Computed values

Calculations on Na2AgRhCl6 (No. 146) with r2SCAN (remark: without LO-TO splitting) yield an ω_max(Γ) of 309 1/cm.
Calculations on TiNbCN (No. 119) with PBEsol yield an electronic DOS in a window of about ±0.2 eV centered on the Fermi energy of 0.362 states/eV per atom, a VRH shear modulus G of 207.4 GPa, a Hill-averaged Young's modulus of 508.1 GPa, an elastic constant C11 of 682.7 GPa, an elastic constant C12 of 124.0 GPa and an elastic constant C13 of 121.8 GPa. In the lab, TiNbCN (alloy, Fm-3m) shows a Young's modulus of 460 GPa (sound velocity).
With r2SCAN, we obtain for BaSnZr2O6 (No. 44) a mean atomic volume of 15 Å3/atom.
Calculations on GaO (No. 71) (at 2 gigapascals) with LDA yield a calculated energy band gap of 1.9 eV.
With MACE-MPA-0+D3(BJ) (machine-learned potential), we obtain for Mg2Al2S3Te2 (No. 164) (biaxially strained by -1.6% in the (0001) plane) a lowest q = 0 optical phonon frequency ν_opt (minus sign if imaginary) of 31.39 1/cm.
Calculations on Y2Se3 (No. 11) with HSE06 yield a calculated minimum direct band gap of 2.102 eV.
Calculations on delafossite PdCoO2 (No. 166) with PET-MAD-S 1.6 (machine-learned potential) (remark: without LO-TO splitting) yield an ω_max(Γ) of 700 1/cm. Measurements on it find a highest zone-centre phonon of 730 cm⁻¹ (delafossite, single crystal).
With LDA, we obtain for Mg3CdGe8 (No. 166) a formation energy from the elements of 0.1 eV per atom.
Calculations on LaAgPb (No. 186) with LDA yield an electronic DOS in a window of about ±0.2 eV centered on the Fermi energy of 0.196 states/eV per atom.
With rVV10, we obtain for TiPt2S2Se4 (No. 156) (lattice fixed to that of HfPt2S2Se4) a lowest q = 0 optical phonon frequency ν_opt (minus sign if imaginary) of 20.47 1/cm.
With r2SCAN, we obtain for SnPb3STe3 (No. 25) an electron effective mass m* of 0.23 m0.
With SevenNet-0 (machine-learned potential), we obtain for Sc2SnO (No. 166) a formation energy from the elements of -1.7 eV per atom.
With r2SCAN+rVV10, we obtain for Ca2CuO3 (No. 71) a mean atomic volume of 12 Å3/atom. Experiment gives it a volume of 12.56 Å³/atom (diffraction).
Calculations on elpasolite K2LiInF6 with r2SCAN yield a mean atomic volume of 14 Å3/atom.
Calculations on Ni2Cu2Al (No. 139) with PET-OMat-S (machine-learned potential) yield a bulk modulus K of 158 GPa.
With rVV10, we obtain for TaPt2Se5Te (No. 8) an electronic DOS in a window of about ±0.4 eV centered on the Fermi energy of 0.378 states/eV per atom, a VRH shear modulus G of 23.30 GPa, a Hill-averaged Young's modulus of 59.52 GPa, a Voigt-Reuss-Hill Poisson ratio ν_VRH of 0.277, a longitudinal sound velocity vl (polycrystalline) of 2.965 km/s and a polycrystalline shear wave velocity of 1.646 km/s.
Calculations on Ti2AlN MAX phase with PET-MAD-S 1.6 (machine-learned potential) yield a formation energy from the elements of -1.3 eV per atom.
Calculations on CdHgS2 (R3m) (at 1.5 GPa) with HISS yield a calculated energy band gap of 1.5 eV.
With PBEsol, we obtain for K4GaBr5 (No. 79) a bulk modulus K of 16 GPa.
With PET-OMat-S (machine-learned potential), we obtain for IrPb (Cmcm) a mean atomic volume of 22 Å3/atom. When IrPb (P63/mmc) is measured, the volume is 19.21 Å³/atom (diffraction).
Calculations on Pt5Cu (P4/mmm) with PET-OMat-S (machine-learned potential) yield a mean atomic volume of 15 Å3/atom.
Calculations on TiVC (No. 65) with HISS yield an electronic DOS in a window of about ±0.2 eV centered on the Fermi energy of 0.390 states/eV per atom.
Calculations on Hf4ZrRh (No. 123) with PBEsol (remark: without LO-TO splitting) yield an ω_max(Γ) of 162 1/cm.
Calculations on HfGeN2O (No. 107) with SevenNet-0 (machine-learned potential) yield an elastic constant C44 of 20.54 GPa and a Voigt-Reuss-Hill Poisson ratio ν_VRH of 0.372.
Calculations on Rb2PbF2Cl2 (No. 139) with HSE06 yield a calculated minimum direct band gap of 4.500 eV.
With TM, we obtain for Zr2VAl3 (No. 166) ([0001] axis strained uniaxially by -1.2%) a net spin moment of 0.1 μB per atom.
With rigid-ion Morse (force field), we obtain for BaZnO2 (Cmcm) (-1% biaxial strain in the (001) plane) a strain energy per atom of 2.016 meV per atom and an average of the two in-plane principal stresses (tension taken as positive) of -2.133 GPa.
Calculations on BiSb3S4Te2 (No. 8) with HSE06+D3(BJ) yield a mean atomic volume of 26 Å3/atom.
Calculations on CaZn3 (No. 221) with MACE-MPA-0 (machine-learned potential) yield a mean atomic volume of 20 Å3/atom.
With PBEsol, we obtain for Ga3In2Bi5 (I-4m2) (+1.6% biaxial strain in the (100) plane) (remark: without LO-TO splitting) an ω_max(Γ) of 176 1/cm.
With r2SCAN, we obtain for LuMn2Si2 (No. 139) an electronic DOS in a window of about ±0.2 eV centered on the Fermi energy of 0.522 states/eV per atom, a spin polarization around the Fermi energy of -28.61 % and a largest atomic spin magnetic moment of 2.331 Bohr magnetons.
Calculations on cubic perovskite SrNiO3 with HSE06 (remark: doubtful) yield a net spin moment of 0.0 μB per atom.